Calculated properties

crystal	space group	system	observed	theory	result
intermetallic CrAl$_3$	I4/mmm, tetragonal	Cr-site Sb (Sb$_{\mathrm{Cr}}$), site fraction 1/8	-	DFT (r2SCAN)	unit-cell parameter a 3.897 Å; c-axis lattice parameter 8.061 Å; avg. dopant–NN distance (12 neighbors) 2.902 Å; relative change in volume per atom 4.171 %
KZnP (potassium zinc phosphide)	P$\bar{6}$m2, hexagonal	Zn-site Hg (Hg$_{\mathrm{Zn}}$), 7.14% Hg-doped	-	hybrid DFT (HSE06)	unit-cell parameter a 4.102 Å; c-axis lattice parameter 5.158 Å; avg. dopant–NN distance (3 neighbors) 2.503 Å; relative change in volume per atom 1.025 %
FeAlGe (iron aluminum germanide)	P4/nmm, tetragonal	Al-site Hg (Hg$_{\mathrm{Al}}$), site fraction 1/8	-	DFT (PBEsol)	unit-cell parameter a 3.919 Å; c-axis lattice parameter 5.553 Å; avg. dopant–NN distance (10 neighbors) 2.784 Å; relative change in volume per atom 1.750 %
Na2MgAlF7	Imma	-	a = 7.06, b = 10, c = 7.303 Å (diffraction, on the paper's own axes)	DFT (r2SCAN)	unit-cell parameter a 7.028 Å; unit-cell parameter b 9.976 Å; c-axis lattice parameter 7.298 Å
MoNbAs$_3$ (molybdenum niobium arsenide)	C2/m, monoclinic	-	-	DFT (r2SCAN)	unit-cell parameter a 13.95 Å; unit-cell parameter b 3.304 Å; c-axis lattice parameter 10.05 Å; D$_{calc}$ 7.424 g/cm³; nearest-neighbor distance averaged over all atoms 2.527 Å; lattice angle β of the conventional cell 127.0 degrees
Fr5AuBr4	Fmmm	-	-	hybrid DFT (HSE06)	unit-cell parameter a 7.508 Å; unit-cell parameter b 7.507 Å; c-axis lattice parameter 37.53 Å
Hf3VC4	Pm-3m	W substituting for Hf, 1 in 12	-	DFT (r2SCAN)	unit-cell parameter a 4.520 Å; avg. dopant–NN distance (6 neighbors) 2.195 Å; relative change in volume per atom -1.267 %
Ag2HgGeS4	I-42m	-	-	DFT (r2SCAN)	unit-cell parameter a 5.631 Å; c-axis lattice parameter 11.68 Å
intermetallic BaScAu	P4/nmm, tetragonal	-	-	DFT (r2SCAN)	unit-cell parameter a 4.877 Å; c-axis lattice parameter 7.609 Å
LaC$_8$ (lanthanum carbide)	P6/mmm, hexagonal	-	-	DFT (r2SCAN)	unit-cell parameter a 4.990 Å; c-axis lattice parameter 4.713 Å; D$_{calc}$ 3.840 g/cm³; nearest-neighbor distance averaged over all atoms 1.580 Å; average distance from C to its 3 nearest neighbors 1.440 Å
intermetallic AgCu$_2$Al$_4$	R$\bar{3}$m, rhombohedral	Al-site Zn (Zn$_{\mathrm{Al}}$) (next to 12 Al), site fraction 1/16	-	DFT (r2SCAN)	unit-cell parameter a 2.785 Å; c-axis lattice parameter 46.14 Å; avg. dopant–NN distance (12 neighbors) 2.809 Å; relative change in volume per atom -0.241 %
intermetallic LaInAl	Pnma, orthorhombic	In-site Tl (Tl$_{\mathrm{In}}$), 25% Tl-doped	-	DFT (r2SCAN)	unit-cell parameter a 7.641 Å; unit-cell parameter b 4.650 Å; c-axis lattice parameter 8.875 Å; avg. dopant–NN distance (4 neighbors) 2.923 Å; relative change in volume per atom 0.352 %
BaYBSe$_4$	P2$_1$/m, monoclinic	Se-site I (I$_{\mathrm{Se}}$) (site 1 of 3), site fraction 1/16	-	hybrid DFT (HSE06)	unit-cell parameter a 6.561 Å; unit-cell parameter b 6.732 Å; c-axis lattice parameter 8.718 Å; mean dopant–nearest-neighbour distance 3.120 Å; relative change in volume per atom 2.229 %
SiO$_2$	P1, triclinic	Si-site Sb (Sb$_{\mathrm{Si}}$) (site 1 of 4), site fraction 1/16	-	DFT (PBEsol)	unit-cell parameter a 5.054 Å; unit-cell parameter b 7.066 Å; c-axis lattice parameter 7.083 Å; avg. dopant–NN distance (4 neighbors) 1.968 Å; relative change in volume per atom 1.505 %
MgScIr2Ga2	P-3m1	-	-	DFT (r2SCAN)	unit-cell parameter a 4.343 Å; c-axis lattice parameter 5.787 Å; D$_{calc}$ 10.42 g/cm³; nearest-neighbor distance averaged over all atoms 2.625 Å; minimum distance between any two atoms 2.531 Å
Mn8Ge	I4/mmm	-	-	DFT (r2SCAN)	unit-cell parameter a 7.454 Å; c-axis lattice parameter 3.509 Å; D$_{calc}$ 8.724 g/cm³; nearest-neighbor distance averaged over all atoms 2.357 Å; average distance from Ge to its 12 nearest neighbors 2.562 Å
Zn$_4$B$_6$O$_{13}$	I$\bar{4}$3m, cubic	O-site Se (Se$_{\mathrm{O}}$) (4-fold site), 7.69% Se-doped	-	hybrid DFT (HSE06)	unit-cell parameter a 7.678 Å; avg. dopant–NN distance (4 neighbors) 2.374 Å; relative change in volume per atom 8.735 %
PbCd$_2$SeTe$_2$	Cm, monoclinic	-	-	hybrid DFT (HSE06)	unit-cell parameter a 15.48 Å; unit-cell parameter b 4.546 Å; c-axis lattice parameter 6.656 Å; D$_{calc}$ 5.802 g/cm³; nearest-neighbor distance averaged over all atoms 2.787 Å; lattice angle β of the conventional cell 110.6 degrees
InGaAlP$_3$ (indium gallium aluminum phosphide)	Pm, monoclinic	-	-	DFT (r2SCAN)	unit-cell parameter a 6.883 Å; unit-cell parameter b 3.962 Å; c-axis lattice parameter 9.710 Å
intermetallic La$_2$Rh$_3$CuGa$_4$	P$\bar{4}$m2, tetragonal	Rh-site Pt (Pt$_{\mathrm{Rh}}$) (4-fold site), 8.33% Pt-doped	-	DFT (r2SCAN)	unit-cell parameter a 4.315 Å; c-axis lattice parameter 10.12 Å; avg. dopant–NN distance (4 neighbors) 2.512 Å; relative change in volume per atom 0.368 %
intermetallic Zr$_2$Ni$_2$Ag	P4/mbm, tetragonal	Ni-site Co (Co$_{\mathrm{Ni}}$), site fraction 1/12	-	DFT (r2SCAN)	unit-cell parameter a 7.108 Å; c-axis lattice parameter 3.256 Å; avg. dopant–NN distance (9 neighbors) 2.659 Å; relative change in volume per atom -0.125 %
Fr11RbH4Cl8	P3m1	-	-	hybrid DFT (HSE06)	unit-cell parameter a 9.823 Å; c-axis lattice parameter 12.12 Å
Ba$_2$WO$_3$F$_4$	Cc, monoclinic	-	a = 11.51, b = 9.38, c = 7.19 Å (powder diffraction, on the paper's own axes)	DFT (PBEsol)	unit-cell parameter a 11.41 Å; unit-cell parameter b 9.333 Å; c-axis lattice parameter 7.169 Å; D$_{calc}$ 6.281 g/cm³; nearest-neighbor distance averaged over all atoms 2.180 Å; lattice angle β of the conventional cell 126.2 degrees
intermetallic AuAg$_{12}$Sn$_3$	Amm2, orthorhombic	-	-	DFT (r2SCAN)	unit-cell parameter a 4.814 Å; unit-cell parameter b 11.94 Å; c-axis lattice parameter 10.25 Å